First-principles data

## SnLiSe2 (P-3m1, No. 164)
r²SCAN+rVV10 results
cell volume per atom: 22 Å^3/atom

## cotunnite-type CaH2 (Pnma, No. 62)
DFT-PBE results
cell volume per atom: 12 Å^3/atom
observed: volume 11.98 Å³/atom (diffraction)

## RbKCl (R3m)
r²SCAN+rVV10 results
cell volume per atom: 48 Å^3/atom

## LaTlO3 (P21/m, No. 11)
DFT-HSE06 results
cell volume per atom: 16 Å^3/atom

## Be3CaO4 (C2221, No. 20)
DFT-r2SCAN results
cell volume per atom: 9 Å^3/atom

## Bi2O2S (Pnnm, No. 58)
r²SCAN+rVV10 results
cell volume per atom: 18 Å^3/atom

## marcasite RuP2
r²SCAN+rVV10 results
cell volume per atom: 14 Å^3/atom
observed: volume 14.42 Å³/atom (diffraction)

## VNiRb2F6 (Fm-3m, No. 225)
r²SCAN+U results
cell volume per atom: 14 Å^3/atom

## VOsLi2O6 (Pnn2, No. 34)
r²SCAN+U results
cell volume per atom: 10 Å^3/atom

## VSeS (P63mc, No. 186)
r²SCAN+rVV10 results
cell volume per atom: 19 Å^3/atom

## Pt9B (R3m, No. 160)
DFT-r2SCAN results
cell volume per atom: 15 Å^3/atom

## LaKTe4 (P4/nbm, No. 125)
DFT-r2SCAN results
cell volume per atom: 37 Å^3/atom

## Fe2CuNaS4 (Pmn21, No. 31)
DFT-r2SCAN results
cell volume per atom: 20 Å^3/atom

## AcS (Fm-3m, No. 225)
DFT-r2SCAN results
cell volume per atom: 28 Å^3/atom

## H2Cl2O5 (P1, No. 1)
DFT-r2SCAN results
cell volume per atom: 15 Å^3/atom

## fergusonite NbLuO4
DFT-r2SCAN results
cell volume per atom: 12 Å^3/atom

## Au2SrGe2 (P4/nmm, No. 129)
DFT-r2SCAN results
cell volume per atom: 22 Å^3/atom
observed: Au2SrGe2 (I4/mmm): volume 21.05 Å³/atom (diffraction)

## MnLi2Se2 (Pmma, No. 51)
r²SCAN+rVV10 results
cell volume per atom: 21 Å^3/atom

## Ca3As4 (Ibam)
DFT-r2SCAN results
cell volume per atom: 25 Å^3/atom

## Ni3CrB5 (Cmcm, No. 63)
DFT-r2SCAN results
cell volume per atom: 8 Å^3/atom

## SnRh3NiFe (I4/mmm, No. 139)
DFT-r2SCAN results
cell volume per atom: 14 Å^3/atom

## FeSrF4 (I4/mcm, No. 140)
DFT-PBE results
cell volume per atom: 15 Å^3/atom

## V2SrSb2 (I4/mmm, No. 139)
DFT-r2SCAN results
cell volume per atom: 25 Å^3/atom

## TcSBr (F-43m, No. 216), nonmagnetic calculation
r²SCAN+rVV10 results
cell volume per atom: 21 Å^3/atom